Computed values

According to SevenNet-l3i5 (machine-learned potential), Mn2CoPt [P4/mmm] has a shear modulus (VRH average) of 65.59 GPa, a Hill Young's modulus E_H of 175.2 GPa, an elastic modulus C11 of 242.7 GPa, an elastic modulus C12 of 144.5 GPa, an elastic modulus C13 of 159.5 GPa and an elastic modulus C33 of 194.2 GPa. According to GGA-PBEsol, Cu3TeS3Cl [R3m] (+1% biaxial strain in the (0001) plane) has a min. optical phonon freq. at Γ (imag. as negative) of 55.35 cm^-1. According to GGA-PBEsol, PbMg2SeTe2 [Imm2] (+2% uniaxial strain along [010], other dimensions held) (remark: doubtful) has a conduction-band effective mass of 0.31 m_0. According to GGA-PBEsol, Pt2Pd2SiGe3 [Pm] has an atomic volume of 15.7 Å^3/atom. At the GGA-PBEsol level, NbSiC2 [R3m] shows a D_calc of 4.957 g/cm³, a nearest-neighbor distance averaged over all atoms of 1.954 Å, a lattice parameter along the a axis of 3.185 Å, a c-axis lattice parameter of 16.59 Å and an average nearest-neighbor distance at the 4-coordinate Nb site of 2.073 Å. At the MACE-MPA-0 (machine-learned potential) level, AuFe [R-3m] shows an atomic volume of 15.3 Å^3/atom. According to LDA, a free-standing 2D crystal of MnP2GeSe6 has a maximum site-projected spin moment of 4.515 μB. According to GGA-PBE, SrCoSO [Cmcm] (lattice fixed to that of BaCoSO) has a net magnetic moment μ of 0.75 μ_B/atom. At the GGA-PBEsol level, Pt2NI [P-4m2] (remark: without LO-TO splitting) shows a maximum zone-center phonon frequency (no LO-TO splitting) of 607 cm^-1. At the r²SCAN level, In3GaSe2S2 [P3m1] (-1.5% biaxial strain parallel to (0001)) shows a computed band-gap energy of 1.19 eV. At the GGA-PBEsol level, Sn2Si4C5Ge [Cm] (+4.5% shear strain between [010] and [100]) shows a density of states N(E) averaged over approximately E_F ± 0.4 eV of 0.121 states/eV per atom, a strain energy E_s of 7.171 meV/atom and a shearing stress of 3.792 GPa. At the r²SCAN+rVV10 level, In3GaSe3S [P3m1] shows a bulk modulus K of 29 GPa. At the GW (G0W0@PBE) level, ordered Mg0.5Zn0.5Se [P3m1] shows a computed minimum direct energy gap of 2.696 eV. According to HSE06, Sc2CaSnO6 [R3] has a computed band-gap energy of 5.02 eV. According to GGA-PBE, CoAl [Pm-3m] (lattice fixed to that of IrAl) has a nearest-neighbor distance averaged over all atoms of 2.612 Å and an average nearest-neighbor distance at the 8-coordinate Co site of 2.612 Å. At the r²SCAN level, ZrSi3O8 [P-4m2] shows an atomic volume of 19.8 Å^3/atom. According to GGA-PBE, a free-standing 2D crystal of BiVBr6 (+1% uniaxial strain along the shortest lattice vector) has an E_vac − E_CBM of 5.73 eV. At the rigid-ion Morse (force field) level, kyanite (Al2SiO5) shows an atomic volume of 9.1 Å^3/atom. In experiments on it, the volume is 9.19 Å³/atom (diffraction). At the r²SCAN level, MnRuSn4 [I422] shows a density of states N(E) averaged over approximately E_F ± 0.2 eV of 0.427 states/eV per atom, an electron spin polarization in an energy window around E_F of -25.14 % and a maximum site-projected spin moment of 3.455 μB. According to r²SCAN, Hf2TiNbN4 [P2/m] has an atomic volume of 10.9 Å^3/atom. According to r²SCAN, ordered PtS0.5Se1.5 [P3m1] has a density of states N(E) averaged over approximately E_F ± 0.4 eV of 0.195 states/eV per atom. At the r²SCAN level, ScTaO4 [Cmc21] (uniaxially strained by +1.5% along [010]) shows a lattice parameter along the a axis of 3.712 Å, a length of lattice vector b of 15.88 Å, a c-axis lattice parameter of 5.207 Å, a D_calc of 6.275 g/cm³, a nearest-neighbor distance averaged over all atoms of 1.955 Å and a minimum distance from Sc to its nearest neighbors of 2.071 Å. According to PBE+D3(BJ), 4H-SnS2 has an atomic volume of 22.6 Å^3/atom. At the PET-MAD-S 1.6 (machine-learned potential) level, B2 YZn [Pm-3m] (+1% biaxial strain in the (111) plane) shows an atomic volume of 23.0 Å^3/atom. In the lab, unstrained YZn (Pm-3m) shows a volume of 22.90 Å³/atom (diffraction). At the GGA-PBE level, In2GaAsSb2 [P3m1] shows an atomic volume of 32.0 Å^3/atom. According to GFN1-xTB (tight binding), MgGa2O4 [R3m] has a θ_D^el of 454.8 K. According to GGA-PBE, SnSi5C6 [P3m1] has a computed band-gap energy of 0.69 eV. At the GGA-PBEsol level, rutile NiF2 [P42/mnm] (+1.6% biaxial strain parallel to (001)) shows a strain along the (001) plane normal of -1.447 %. At the GFN1-xTB (tight binding) level, Al3P2As [P-3m1] (remark: without LO-TO splitting) shows a maximum zone-center phonon frequency (no LO-TO splitting) of 281 cm^-1. At the SevenNet-l3i5 (machine-learned potential) level, Co2HfGa2 [I4/mmm] (-1% uniaxial strain along [001]) shows an atomic volume of 14.6 Å^3/atom. At the SevenNet-0 (machine-learned potential) level, InAl2GaSe6 [Cm] (remark: doubtful: it relaxed to a cell whose proportions differ from the given one's by over 8%) shows a bulk modulus K of 13 GPa. At the SevenNet-l3i5 (machine-learned potential) level, Cs2TiPAs [Immm] shows an atomic volume of 46.3 Å^3/atom.